Simulation summary

According to PBE, juangodoyite (CuNa2C2O6) (space group #14) has a net spin moment of 0.1 μ_B/atom.
At the HSE06 level, ZnMn2CdTe4 (space group #6) shows a net spin moment of 1.2 μ_B/atom.
According to r2SCAN, VRb3F7 (space group #127) has a net spin moment of 0.1 μ_B/atom.
At the LAK level, Fe4NiMgO8 (space group #160) (remark: not the ground state) shows a net spin moment of 1.6 μ_B/atom. When Fe4NiMgO8 (alloy, Fd-3m) is measured, the saturation moment per atom is 0.2132 μB (nanostructure, 5 K, SQUID saturation magnetization).